Simulation summary

GW (G₀W₀@r2SCAN) gives monoclinic ordered CaS$_{0.8}$Se$_{0.2}$ in C2/m a calculated energy gap of 4.27 eV.

GLLB-SC predicts that triclinic SeS in P1 (ε$_{biax}$ = +3% in the (001) plane) has a calculated energy gap of 3.18 eV.

HSEsol gives SrCuGa in P63/mmc a calculated energy gap of 0.00 eV.

r2SCAN+rVV10 predicts that trigonal TiSn$_{3}$SSe$_{7}$ in P3m1 (at 1 GPa) has a calculated energy gap of 0.28 eV.

HISS predicts that monoclinic Mn$_{3}$FeB$_{3}$C in Pm (ε$_{biax}$ = +2.4% in the (001) plane) has a calculated energy gap of 0.00 eV.

DFT-HSE06 gives monoclinic Sn$_{3}$O$_{4}$ in P2$_{1}$/c a calculated energy gap of 2.46 eV. As measured, Sn3O4 (P21/c) has a band gap of 2.46 eV (powder, nanostructure, UV-vis diffuse reflectance).

evGW0@PBEsol predicts that tetragonal HgF in I4/mmm (at 1.5 GPa) has a calculated energy gap of 3.02 eV.

HISS gives monoclinic K$_{2}$NiPbO$_{4}$ in P2/m (AFM, alternating (100) planes) a calculated energy gap of 3.17 eV.

WC predicts that Nb6Cr2Sn in Imm2 has a calculated energy gap of 0.00 eV.

DFT-HSE06 predicts that monoclinic ordered Zn$_{0.5}$Hg$_{0.5}$S in P2$_{1}$/m has a calculated energy gap of 1.78 eV.

GFN1-xTB (tight binding) predicts that trigonal GeC in P3m1 (-3% biaxial (0001) strain at constant perpendicular cell length) (remark: doubtful: it relaxed to a cell whose proportions differ from the given one's by over 8%) has a calculated energy gap of 0.00 eV.

DFT-r2SCAN predicts that monoclinic C$_{6}$H$_{6}$BFO$_{2}$ in P2$_{1}$/c (ε$_{biax}$ = +2% in the (010) plane) has a calculated energy gap of 4.15 eV.

DFT-HSE06 gives orthorhombic TaNi$_{2}$B$_{4}$ in Immm (at 4.5 GPa) a calculated energy gap of 0.00 eV.

SCAN0 predicts that orthorhombic Tl$_{2}$BiSbO$_{8}$ in Immm has a calculated energy gap of 1.06 eV.

HSE06+D3 gives orthorhombic CClF$_{3}$ in Cmc2$_{1}$ (at 1 GPa) a calculated energy gap of 8.76 eV.

TASK predicts that Co2PdSi2 in P4/mbm (-1.2% biaxial strain in the (100) plane) has a calculated energy gap of 0.00 eV.

DFT-r2SCAN predicts that tetragonal Ba$_{3}$SnS$_{4}$ in P4/mmm has a calculated energy gap of 1.16 eV.

DD-r2SCANH predicts that Cs2PdHgBr6 in I4/mmm has a calculated energy gap of 2.69 eV.

DFT (LDA) gives orthorhombic Ag$_{3}$CuRu$_{2}$ in Amm2 a calculated energy gap of 0.00 eV.

DFT-r2SCAN predicts that monoclinic LiAgScAlSe$_{4}$ in C2 has a calculated energy gap of 2.34 eV.

DFT (LDA) predicts that rock-salt CdTe (ε$_{biax}$ = +0.75% in the (110) plane) has a calculated energy gap of 0.00 eV. When unstrained CdTe (phase not stated) is measured, the band gap is 1.5 eV (rounded value).

Hartree-Fock predicts that rhombohedral ZnAlSbSe in R3m has a calculated energy gap of 6.62 eV.

DFT-PBEsol gives monoclinic BaCaMn$_{8}$As$_{4}$ in P2/m (remark: doubtful) a calculated energy gap of 0.00 eV.

DFT-r2SCAN gives tetragonal ZrPd$_{5}$Ga in P4/mmm a calculated energy gap of 0.00 eV.